Simulation summary

At the r²SCAN level, B2 CoGa shows an atomic volume of 11.5 Å3/atom. In the lab, it shows a volume of 11.98 Å³/atom (diffraction).